Li4NI in P4/nmm
functional: PET-OMAD-S+D3(BJ) (machine-learned potential)
formation energy from the elements: -0.54 eV atom⁻¹

Nb6AlGa intermetallic in Pm-3
functional: r2SCAN+SOC
formation energy from the elements: -0.24 eV atom⁻¹

Mg7CuO8 (magnesium copper oxide) in R-3m, at 5 GPa
functional: r²SCAN
a-axis lattice constant: 2.943 Å
c-axis lattice parameter: 57.62 Å
ρ: 4.168 g/cm3
average nearest-neighbor distance: 2.076 Å
smallest first-neighbour distance of oxygen: 2.058 Å
longest O bond length in the first coordination shell: 2.107 Å

Ru7Ir3 intermetallic in P-6m2
functional: GGA-PBEsol
ρ: 15.74 g/cm3
average nearest-neighbor distance: 2.626 Å
a-axis lattice constant: 2.701 Å
c-axis lattice parameter: 21.44 Å
mean Ir-site bond distance (CN = 12): 2.692 Å

K2SnSeTe in P21/m
functional: BLYP
computed direct band gap: 1.262 eV

YPd2Zn3 in P6/mmm
functional: HSE06
formation energy from the elements: -0.75 eV atom⁻¹

Si in P42/mnm
functional: AM05
median photon energy of the optical transitions: 3.751 eV
energy relative to the P43212 phase: -11.24 meV atom⁻¹

C16H10ZnN4O2 in P-1, +2.4% uniaxial strain along [100]
functional: rVV10
remark: doubtful: the cell isn't fully relaxed
CBM effective mass: 4.63 mₑ

Hf2NbAl intermetallic in Cmcm, -1% uniaxial strain along [001]
functional: MACE-MPA-0 (machine-learned potential)
atomic volume: 19.0 Å³ per atom

NbS (niobium sulfide) in I41md
functional: MACE-MPA-0 (machine-learned potential)
atomic volume: 15.5 Å³ per atom
experimental value: NbS (P-6m2): volume = 15.55 Å³/atom (diffraction)

Cr4CoNiB4 (chromium cobalt nickel boride) in Pmmm, +2% biaxial strain in the (100) plane, other dimensions held
functional: MACE-MPA-0 (machine-learned potential)
energy difference ΔE with respect to the unstrained lattice: 13.80 meV atom⁻¹
average in-plane stress (tensile positive): 11.89 GPa

Ti2ZrSe5Te in P3m1, +1.5% biaxial strain in the (0001) plane
functional: optPBE-vdW
remark: doubtful: the average over energy may be far from the value at the Fermi level itself, and can even change the other way
near-Fermi-level density of states (DOS, window half-width ≈ 0.2 eV): 0.277 states/eV per atom